Compound	Symmetry	Case	Functional	Result	lab value
VCoB2	Pnma	-	r²SCAN	E_form -0.50 eV atom⁻¹	-
As3 Ba1 Cu3 K2	No. 167	-	r²SCAN+rVV10	crystal density 4.81 g/cc; energy relative to the most stable decomposition products 42 meV atom⁻¹; cohesive energy 3.38 eV atom⁻¹; density of states at the Fermi energy 0.32 per eV per atom	-
Li2GeTe2	Pmn21	-	HSE	computed smallest direct band-gap energy Eg,dir 1.27 eV	-
Al2 Be2 Y1	No. 139	-	r²SCAN	crystal density 3.41 g/cc; energy relative to the most stable decomposition products 35 meV atom⁻¹; cohesive energy 4.13 eV atom⁻¹; density of states at the Fermi energy 0.27 per eV per atom	-
kieserite-type ZnSeO4·H2O	-	-	r²SCAN+rVV10	volume 10.5 A^3/atom	-
As2 Ca1 Fe1 Li1	No. 129	-	r²SCAN	computed band gap 0.00 eV	-
Br5 Ga1 Sn2	No. 2	-	r²SCAN+rVV10	computed EP at the smallest direct gap 0.00 eV	-
Sr1 Tl3	No. 221	wavelength: 633, thickness: 10	GGA-PBE	CIELAB chroma 7; flat-surface absorptance averaged over the solar spectrum 16 %; daylight transmission through a film of thickness 10 nm 45 %; width of the energy window where the principal components of Re ε differ in sign 0.00 eV	-
UN (uranium mononitride)	No. 166	-	r²SCAN	volume 14.8 A^3/atom	UN (Fm-3m): volume 14.56 Å³/atom (diffraction)
NaI	Fm-3m	-	DD-r²SCANH with spin-orbit coupling	computed band gap 5.82 eV	band gap 5.8 eV
Ni12 P7 Zn2	No. 148	-	r²SCAN	crystal density 6.81 g/cc; energy relative to the most stable decomposition products 61 meV atom⁻¹; cohesive energy 4.35 eV atom⁻¹; density of states at the Fermi energy 0.66 per eV per atom	-
hexagonal lanthanum orthophosphate	-	-	r²SCAN	wave-like tunneling fraction of the lattice thermal conductivity at 300 K from the Boltzmann transport equation with r2SCAN 6 %; κph anisotropy (most conductive over least conductive direction) at T = 300 K in r2SCAN 1.7; r2SCAN phonon thermal conductivity κph in the direction of poorest heat conduction at 300 K 3.35 W m⁻¹ K⁻¹; average frequency-normalised phonon broadening at 300 K at the r2SCAN level 1.7 %; maximum directional lattice thermal conductivity at 300 K from the Boltzmann transport equation with r2SCAN 5.79 W m⁻¹ K⁻¹; phonon mean free path at which the normalized cumulative κL reaches 0.5 (BTE with r2SCAN, T = 300 K) 27.3 nm	-
Cu2 S4 Sb1	No. 164	-	GGA-PBEsol	electron-phonon-coupling-weighted log-average phonon energy 13.8 meV; clean-limit London penetration depth 99 nm; clean-limit coherence length 284 nm; superconducting gap variation over the Fermi surface 134 %; twice the first moment of the Eliashberg function α²F(ω) 175 meV²	-
Ti2CdC MAX phase	-	wavelength: 800, thickness: 10	GGA-PBEsol	yellowness (b*) -4; CIELAB chroma 4; flat-surface absorptance averaged over the solar spectrum 47 %; visible light transmittance of a film 10 nm thick 33 %; width of the energy window where the principal components of Re ε differ in sign 0.00 eV; difference in reflectivity between polarization directions at a wavelength of 800 nm 0 points	-
H6 Mg2 Os1	No. 225	-	HSE	computed band gap 4.66 eV	-
As1 Pd5 Sn1	No. 123	-	r²SCAN	volume 16.2 A^3/atom	-
Ca1 H2 Pd1	No. 123	-	anisotropic Eliashberg theory in r²SCAN	r2SCAN superconducting critical temperature from the anisotropic Eliashberg equations 1.3 K	-
Nb1 Tc1	No. 221	-	r²SCAN	E_form -0.42 eV atom⁻¹	-
Ba3 Si1 Sn3 Sr1	No. 44	-	r²SCAN	total magnetic moment per atom 0.00 Bohr magnetons per atom	-
Ba1 In2	No. 74	-	GGA-PBEsol	crystal density 6.52 g/cc; density of states at the Fermi energy 0.21 per eV per atom	-
Ba1 Mo3 Se3	No. 176	-	r²SCAN+rVV10	crystal density 7.06 g/cc; energy relative to the most stable decomposition products 43 meV atom⁻¹; cohesive energy 5.03 eV atom⁻¹; density of states at the Fermi energy 0.35 per eV per atom	-
Br3 Cu1 I3 Li5	No. 157	-	r²SCAN+D4	total magnetic moment per atom 0.00 Bohr magnetons per atom	-
CaZrO2	R-3m	-	r²SCAN	volume 12.5 A^3/atom	-
Th2AsO5F	P-1	-	HSE	computed smallest direct band-gap energy Eg,dir 5.41 eV; computed fundamental gap including spin–orbit effects 5.38 eV	-